Within PBE+U, BiGdPb [I4_1/amd] is found to have a maximum spin magnetic moment on a single atom of 6.960 μ_B.
Within GGA-PBEsol, TiSi2-type titanium digermanide is found to have an enthalpy of formation of -0.5 eV atom⁻¹.
Within PET-OMat-S (machine-learned potential), LaNbO8Si2 [I-4m2] is found to have a volume of 12 Å³ per atom.
Experimentally, Ni2CuSn (Fm-3m) has a volume of 13.05 Å³/atom (diffraction). Within GGA-PBEsol, Ni2CuSn [Fm-3m] is found to have a volume of 13 Å³ per atom.
spinel nickel cobalt sulfide (uniaxial [110] strain of +0.8%) was studied in GGA-PBEsol, where its calculated density equals 5.198 g/cc, its average nearest-neighbor distance equals 2.160 angstrom, its minimum first-shell distance around S equals 2.136 angstrom, its maximum distance from S to its first-shell neighbors equals 2.221 angstrom and its strain averaged over the two transverse directions equals -0.268 %.
Within GGA-PBE, PtW3 [Pm-3m] is found to have an average DOS within approximately ±0.2 eV of the Fermi level of 0.768 states/eV per atom, a mean Fermi velocity ⟨vF⟩ of 6.055 10⁵ m/s, a VRH shear modulus G of 121.5 GPa, a VRH-averaged elastic modulus E of 321.0 GPa, a C11 of 386.1 GPa and a C12 of 256.2 GPa.
Ba2O6PbSn [P4/mmm] (+1% biaxial (001) strain at constant perpendicular cell length) was studied in GGA-PBEsol, where its strain-induced change in total energy equals 2.678 meV atom⁻¹ and its average of the two in-plane principal stresses (tension taken as positive) equals 3.074 GPa.
Cs4InVP4 [I222] (+4.5% shear strain between [010] and [100]) was studied in r²SCAN0 (remark: doubtful: the step to a band edge, which was taken from another method's bands, may not hold here), where its theoretical Eg^dir equals 2.266 eV.